Simulation summary

Formula, Space group, System, Method, Remark, V/N [Å³/atom], experiment
WC-type ZrTe, -, -, SCAN, -, 24.0, volume = 23.68 Å³/atom (diffraction)
orthorhombic MnB2, No. 59, -, PET-OMat-S (machine-learned potential), -, 7.7, MnB2 (P6/mmm): volume = 7.92 Å³/atom (diffraction)
hexagonal BaZnSi, No. 194, -, DFT-PBEsol, -, 25.9, volume = 26.90 Å³/atom (diffraction)
monoclinic Ge6S2SeTe3, No. 12, -, PET-OMat-S (machine-learned potential), -, 24.0, -
tetragonal MnNi6Ga, No. 123, uniaxial strain ∥ [001]: -1.6%, DFT-PBEsol, -, 10.8, -
orthorhombic Pb2GeMgTe4, No. 65, external pressure of 2 GPa, SOGGA, -, 28.5, -
CoAl3, P63/mmc, +2.25% uniaxial strain along [0001], HSE12s, -, 13.7, -
rhombohedral V3Cr4, No. 148, uniaxial strain ∥ [0001]: +0.5%, DFT-PBEsol, -, 11.8, -
cubic HfWMn4, No. 216, -, DFT-r2SCAN, -, 12.9, -
tetragonal K2NbBr2I4, No. 139, -, SevenNet-0 (machine-learned potential), doubtful: it relaxed to a cell whose proportions differ from the given one's by over 8%, 40.4, -
monoclinic In5Ga3Te8, No. 6, +0.5% equibiaxial strain in (001), DFT (LDA), -, 27.5, -
chalcopyrite CdGeP2, -, +4.5% equibiaxial strain in (001), DFT-HSE06, -, 23.2, unstrained CdGeP2 (I-42d): volume = 22.15 Å³/atom (diffraction)